Calculated properties

## Ge6SSe2Te3 (C2/m)
PBE results
volume: 24.4 Å³/atom

## InNbO4 (Cmmm)
PBEsol results
volume: 12.3 Å³/atom
expt.: InNbO4 (P2/c): volume 11.96 Å³/atom (diffraction)

## hexagonal BaTiO3 (P63/mmc), uniaxial [0001] strain of -1%
SevenNet-0+D3(BJ) (machine-learned potential) results
energy relative to the unstrained cell: 0.991 meV/atom
uniaxial stress, positive in tension: -2.390 GPa

## Ag3Cu3Sn2 (Pmm2), biaxially strained by +0.75% in the (001) plane
LDA results
density of states within about 0.2 eV of the Fermi level: 0.258 states/eV per atom